{"compound": "Mn2Ga2S5", "space_group": "P-3m1", "method": "r²SCAN", "Néel temperature [K]": 51, "magnetic transition temperature from mean-field theory (MFT) [K]": 138, "ΘCW [K]": -291, "spin wave (SW) bandwidth WSW [meV]": 17, "largest spin-wave velocity [km/s]": 7.5, "lowest magnon velocity [km/s]": 0.17}
{"compound": "Ni15PdGe4", "space_group": "P4/mmm", "method": "r²SCAN + spin-orbit coupling", "MAE per unit volume [MJ/m³]": 0.20, "anisotropy energy E_ani [meV per magnetic atom]": 0.057, "anisotropy field [T]": 2.3, "magnetic hardness parameter": 2.25, "theoretical limit of the magnetic energy product (BH)_max [kJ/m³]": 10}
{"compound": "AgAu2SnTe4", "space_group": "I-42m, #121", "method": "r²SCAN+rVV10", "EFG Vzz (Au) [×10²¹ V/m²]": -0.99, "asymmetry parameter of the electric field gradient at Au": 0.00, "magnitude of the Au quadrupole coupling constant [MHz]": 13.1, "highest ν_NQR(Au) [MHz]": 6.56}
{"compound": "ZrVSn", "space_group": "P4/nmm, #129", "method": "r²SCAN", "remark": "The state that began with all its spins parallel has lost its moments, and lies 123 meV per spin above this order in r2SCAN, which is far less than parallel spins do in the model. So its spins don't follow the model, and none of these values can be relied on", "lowest magnon velocity [km/s]": 71}
{"compound": "NaCd4P3", "space_group": "R-3m, #166", "method": "GW (G0W0@r²SCAN)", "calculated band-gap energy [eV]": 0.68, "experiment": "NaCd4P3 (R-3m): band gap = 1.0 eV (nanostructure, diffuse reflectance)"}
{"compound": "Cu5ZnO8", "space_group": "F-43m, #216", "method": "r²SCAN", "remark": "The state that began with all its spins parallel has reversed spins on Cu1, and lies 36 meV per spin above this order in r2SCAN, which is far more than spins in those directions do in the model. So its spins don't follow the model, and none of these values can be relied on", "ΘCW [K]": 239}
{"compound": "IrO2F", "space_group": "Cc, #9", "method": "r²SCAN", "EFG Vzz (Ir) [×10²¹ V/m²]": 15.5, "asymmetry parameter of the electric field gradient at Ir": 0.95, "magnitude of the Ir quadrupole coupling constant [MHz]": 305, "highest ν_NQR(Ir) [MHz]": 174}
{"compound": "InSbTe2", "space_group": "R3m, #160", "system": "electrons as charge carriers", "method": "r²SCAN + spin-orbit coupling", "remark": "The undoped crystal's own electrons and holes change the coefficient by 10 μV/K or more up to 10²⁰ per cm³ at 300 K, up to 10²⁰ at 600 K and up to 10²⁰ at 900 K, and the second set's often at heavier doping and lower temperature too. Those values, of which some even have their sign reversed, hang on the overlap, and on giving electrons and holes the same relaxation time. r2SCAN can close a real gap. HSE06 gives these bands no gap", "Seebeck coefficient at 900 K and a carrier concentration of 1e+18 cm⁻³ [μV K⁻¹]": 0, "Seebeck coefficient at 900 K and a carrier concentration of 1e+19 cm⁻³ [μV K⁻¹]": -5}
{"compound": "SrPtZn11", "space_group": "C2/m, #12", "method": "r²SCAN", "EFG Vzz (Pt) [×10²¹ V/m²]": -2.02, "asymmetry parameter of the electric field gradient at Pt": 0.92}
{"compound": "MnRuSi", "space_group": "Pnma, #62", "method": "r²SCAN + spin-orbit coupling", "μ_orb of Mn (spins ∥ a) [μ_B]": 0.021, "μ_orb of Ru (spins ∥ a) [μ_B]": 0.013, "orbital magnetic moment of manganese with spins along the b axis [μ_B]": 0.021}
{"compound": "MgIrB", "space_group": "P-6m2, #187", "method": "r²SCAN", "visible light transmission (VLT) through a 10 nm film [%]": 59}
{"compound": "Sc2Co3Al", "space_group": "P63/mmc, #194", "method": "r²SCAN + spin-orbit coupling", "μ_orb of Sc (spins ∥ c) [μ_B]": -0.007, "μ_orb of Al (spins ∥ c) [μ_B]": -0.004, "μ_orb of Sc (spins ∥ a) [μ_B]": -0.012, "μ_orb of Al (spins ∥ a) [μ_B]": -0.003}